Simulation summary

crystal, space group, system, functional, remark, result, observed
TiPtS2Se2, #12, -, r2SCAN+rVV10, doubtful, density of states within about 0.2 eV of the Fermi energy 0.084 states/eV per atom, -
TaWRu3Co3, #99, -, optB88-vdW, -, density of states within about 0.2 eV of the Fermi energy 0.877 states/eV per atom, -
W2Co2CS, #31, under uniaxial strain of +1% in the [010] direction, SevenNet-0 (machine-learned potential), -, cell volume per atom 12 Å³/atom, -
WSSe, #187, -, DFT-LDA, -, calculated band gap 0.8 eV, "WSSe (P3m1): optical gap = 1.9 eV (film, 1 layer, 0 K, photoluminescence)"
InScAl2O6, #8, -, MACE-MPA-0+D3(BJ) (machine-learned potential), -, Voigt–Reuss–Hill shear modulus 65.20 GPa; isotropic Young's modulus in the Voigt–Reuss–Hill (VRH) scheme 168.0 GPa; VRH Poisson's ratio 0.288; longitudinal acoustic velocity (polycrystalline average) 6.835 km/s; polycrystalline shear wave velocity 3.727 km/s; Debye temperature from elastic constants 557.2 K, -
Mg3In2GeO8, #8, using the Cd3In2GeO8 cell parameters, GGA-PBEsol, -, me* 0.23 m₀, -
antiperovskite Ca3PbO, Pm-3m, -, GGA-PBEsol, -, formation energy -1.6 eV per atom, -
PbGeSeS3, #1, using the SnGeSeS3 cell parameters, HSE06@PBE, -, calculated lowest direct bandgap 1.443 eV, -
LiMnAs, #129, -0.5% equibiaxial strain in (001), DFT-LDA, -, calculated band gap 0.0 eV, -
Cs3ZnBr5, #140, -, r²SCAN, -, a-axis length 9.690 Å; unit cell dimension c 15.22 Å; calculated density 4.014 g/cm^3; avg. NN distance rNN 2.966 Å, "a = 9.633, c = 15.141 Å (X-ray diffraction)"
BaPbSn2O6, #123, -, GGA-PBE, doubtful, hole effective mass mh* harmonically averaged over directions 1.191 m₀, -
RuCo3Si4, #146, +4.5% equibiaxial strain in (10-10), GGA-PBE, -, density of states within about 0.2 eV of the Fermi energy 0.470 states/eV per atom; spin polarization near the Fermi level -51.88 %; largest local magnetic moment (spin contribution) 0.360 μ_B, -
Sn3GeO8, I-42m, "+2.4% biaxial strain in the (001) plane, other dimensions held", r²SCAN, -, calculated band gap 1.1 eV, -
In2GeSiO7, Cm, +2.25% shear strain between [001] and [010], MACE-MPA-0 (machine-learned potential), -, elastic strain energy 1.418 meV atom⁻¹; τ_shear 1.558 GPa, -
TaWS4, -, 2D sheet, GGA-PBE, -, formation energy -1.0 eV per atom, -
cubic perovskite CsSnI3, -, under uniaxial strain of +1.6% in the [001] direction, GGA-PBEsol, -, cell volume per atom 47 Å³/atom, "unstrained CsSnI3 (Pnma): volume = 43.59 Å³/atom (300 K, diffraction)"